Within LDA, wurtzite ZnO in P63mc (+3.6% biaxial strain in the (0001) plane, other dimensions held) is found to have an average electron effective mass of 0.13 m₀. In experiments on unstrained ZnO (P63mc), the electron mass is 0.24 mₑ.

Within PBEsol, D022 NbNi<sub>3</sub> is found to have a theoretical band-gap energy of 0.00 eV.